Simulation summary

At the DFT-LDA level, Ba2CsI2P (P-6m2, no. 187) (+3.38% shear strain between [0001] and [11-20]) shows a CBM effective mass of 0.37 m0.
In the lab, KNbO3 (Amm2) shows a formation enthalpy of -1336 kJ/mol (orthorhombic perovskite, powder, 298 K, oxide melt solution calorimetry with thermochemical cycle). According to DFT (PBEsol), KNbO3 (Amm2) has a formation energy of -2.65 eV atom⁻¹.
At the DFT (PBE) level, AsFeNa (P4/nmm, no. 129) (+2.4% biaxial strain in the (001) plane) shows an electronic DOS in a window of about ±0.2 eV centered on the Fermi energy of 0.487 states/eV per atom.
At the vdW-DF2 level, Ag4Lu3Sc (Im-3m, no. 229) shows a Fermi-level density of states of 0.642 states/eV per atom.